The (100) surface of CsRbO2 in Imm2 (10.5 Å film) was studied in HSE06@PBE, where its theoretical E_g^dir equals 2.402 eV.
Within HSE, monoclinic W3S4Se2 in No. 8 is found to have a theoretical E_g^dir of 1.716 eV.
Within optB88-vdW, a sheet of Hf3ZrSe8 in C2/m (2 layers) is found to have a theoretical E_g^dir of 0.630 eV.
Within optB88-vdW, ScAlN2 in R-3m is found to have a theoretical E_g^dir of 2.630 eV.
Within DFT-LDA, orthorhombic In2SeS in No. 31 is found to have a theoretical E_g^dir of 1.206 eV.
Within GGA-PBEsol, the (11-20) rhombohedral B2NP surface in No. 160 (film 8.7 angstroms in thickness) (remark: doubtful: the gap is so narrow that the bands may be crossed or inverted) is found to have a theoretical E_g^dir of 0.842 eV.
Within rSCAN, the (100) orthorhombic Zn3SSe2 surface in No. 36 (film 5.9 angstroms in thickness) is found to have a theoretical E_g^dir of 2.982 eV.
ScCu2InO4 in C2/m was studied in MS2, where its theoretical E_g^dir equals 1.308 eV.
Within HSE06@PBE, a two-dimensional structure of trigonal HfSSe in No. 156 (2-layer-thick film) is found to have a theoretical E_g^dir of 2.524 eV.
the (11-20) 4H-zinc monosulfide surface in No. 186 (film 7.6 angstroms in thickness) was studied in HSE06@PBE, where its theoretical E_g^dir equals 3.860 eV. In experiments on bulk ZnS (4H, P63mc), the band gap is 3.85 eV.
Within PBE0@PBE, the (010) monoclinic BaSeS surface in No. 9 (film 4.9 angstroms in thickness) is found to have a theoretical E_g^dir of 3.532 eV.
the (010) orthorhombic SiGe3 surface in No. 44 (19.6 Å film with H-terminated surfaces) was studied in HSE, where its theoretical E_g^dir equals 0.902 eV.
Within HSE, hexagonal CaCdAsBr in No. 187 is found to have a theoretical E_g^dir of 0.569 eV.
Within GGA-PBEsol, orthorhombic Ge2N2O in No. 36 is found to have a theoretical E_g^dir of 2.930 eV.
The (110) surface of Na3Cu2F5 in I4/mmm (9.5 Å film) was studied in GGA-PBEsol, where its theoretical E_g^dir equals 0.604 eV.
the (001) rock-salt aluminium nitride surface (film 22.2 angstroms in thickness) was studied in PBE+D4, where its theoretical E_g^dir equals 3.533 eV. In the lab, AlN (F-43m) shows a smallest direct gap of 5.93 eV (film, spectroscopic ellipsometry).